DFT results

Task: estimate the DFT (r2SCAN) result for trigonal ZrInKF6 (P-31c, trigonal).
Answer: electrons per atom (filled shells, Zr 4d) 1.5, band centre from the valence band top (filled shells, Zr 4d) -4.90 eV, electrons per atom (filled shells, F 2p) 5.6 and band centre from the valence band top (filled shells, F 2p) -3.88 eV

Task: estimate the r2SCAN+rVV10 result for tetragonal Bi4Ir (I41/a, tetragonal).
Answer: width of hyperbolic range 0.00 eV and mean interband ε2 from 800 to 2500 nm 52

Task: estimate the r2SCAN+rVV10 result for antiperovskite InLa3O.
Answer: net magnetic moment 0.00 μB/atom

Task: estimate the r2SCAN+rVV10 result for monoclinic Sm3NdS6 (P21/m, monoclinic).
Answer: electron density of states mass 0.91 m_e, effective density of conduction states at 300 K 2.2e+19 per cm³, distance to the next conduction band 0.53 eV, hole mass 0.76 m_e, hole density of states mass 1.0 m_e and effective density of valence states at 300 K 2.5e+19 per cm³

Q: What does r2SCAN + spin-orbit coupling give for orthorhombic ScSrAsO (Pmc21, orthorhombic)?
A: The valence spin splitting is 10 meV, the valence spin splitting coefficient α is 0.27 eV Å and the conduction spin splitting is 0.00 meV.

Task: estimate the DFT (r2SCAN) result for monoclinic NiCrB (C2/m, monoclinic).
Answer: largest spin moment within a sphere 1.91 μB

Task: estimate the r2SCAN+rVV10 result for CH3O7PrS (P43).
Answer: mean electron effective mass 6.70 m_e

Q: What does DFT (r2SCAN) give for orthorhombic CuRh2Ca2 (Immm, orthorhombic)?
A: The formation energy is -0.34 eV/atom.

Task: estimate the DFT (r2SCAN) result for tetragonal AuSc2YC (P4/mmm, tetragonal).
Answer: field gradient Vzz (C) 0.83 ×10²¹ V/m² and field gradient's asymmetry (C) 0.00

Task: estimate the DFT (r2SCAN) result for MnP-type PdSi (Pnma).
Answer: colour CIELAB (L*) 75, colour CIELAB (a*) 0.00, colour CIELAB (b*) -2 and colour CIELAB (C*) 2

Task: estimate the r2SCAN+U result for triclinic MnTa3P6O24 (P1, triclinic).
Answer: sizes of spin moments (with spin-orbit coupling, Mn) 3.34 μB and net spin moment (with spin-orbit coupling) 4.00 μB per formula unit

Q: What does r2SCAN+U give for BiCuF5 (C2/c)?
A: The nearest neighbours (Cu–F) is 1.88 Å and the nearest neighbours (Bi–F) is 2.23 Å.

Q: What does hybrid DFT (HSE06) give for chalcopyrite InLiSe2?
A: The calculated least direct gap is 2.61 eV, the calculated band gap with spin-orbit coupling is 2.48 eV and the calculated least direct gap with spin-orbit coupling is 2.48 eV.
Experimentally, InLiSe2 (Pna21) has a band gap of 2.83 eV (300 K, UV-vis-NIR transmission).

Q: What does DFT (r2SCAN) give for Ca2LaGaO (P4/mmm)?
A: The mean Bader basin volume (Ca) is 15.0 Å³, the mean Bader basin volume (La) is 25.2 Å³, the mean Bader basin volume (Ga) is 45.0 Å³ and the mean Bader basin volume (O) is 14.6 Å³.

Task: estimate the hybrid DFT (HSE06) result for orthorhombic NbAg3F8 (C222, orthorhombic).
Answer: calculated least direct gap 3.05 eV and calculated band gap with spin-orbit coupling 2.95 eV

Q: What does DFT (r2SCAN) give for tetragonal Rh4ScLa2Sb3 (P-4m2, tetragonal)?
A: The shear modulus is 27.3 GPa, the Young's modulus is 76.0 GPa, the Poisson ratio is 0.39, the density is 8.46 g/cm³, the hydrostatic bulk modulus is 116 GPa and the universal anisotropy index is 0.80.

Task: estimate the r2SCAN+rVV10 result for tetragonal Bi8Pt3Sr4 (P-4m2, tetragonal).
Answer: states at Fermi level with spin-orbit coupling 0.53 per eV per atom

Q: What does DFT (r2SCAN) give for trigonal Hg2PbRb3F9 (P-3m1, trigonal)?
A: The energy above hull is 22 meV/atom, the cohesive energy is 3.26 eV/atom, the density is 5.78 g/cm³ and the formation energy with spin-orbit coupling is -2.297 eV/atom.

Q: What does DFT (r2SCAN) give for tetragonal CdCuLa2As2O2 (P-4m2, tetragonal)?
A: The states at the Fermi level per eV per atom of its element (O 2p) is 0.024.

Q: What does DFT (r2SCAN) give for Y5Ga2 (C2/c)?
A: The site moments (Ga) is -0.05 μB.

Q: What does r2SCAN+rVV10 give for monoclinic USc2K2Te6 (C2/m, monoclinic)?
A: The energy above hull is 27 meV/atom, the cohesive energy is 4.18 eV/atom and the density is 4.97 g/cm³.

Task: estimate the DFT (r2SCAN) result for hexagonal Au3Zr3Mg2 (P63/mcm, hexagonal).
Answer: shear modulus 49.3 GPa, Young's modulus 129 GPa, Poisson ratio 0.31, density 9.58 g/cm³, hydrostatic bulk modulus 109 GPa and universal anisotropy index 0.15

Q: What does DFT (r2SCAN) give for orthorhombic SnMg2K4Ge (Amm2, orthorhombic)?
A: The electron density of states mass is 0.18 m_e, the effective density of conduction states at 300 K is 1.8e+18 per cm³, the distance to the next conduction band is 0.10 eV, the hole mass is 1.1 m_e, the hole density of states mass is 1.4 m_e and the effective density of valence states at 300 K is 4e+19 per cm³.

Q: What does DFT (r2SCAN) give for orthorhombic GaCoLa (Pnma, orthorhombic)?
A: The formation energy is -0.37 eV/atom.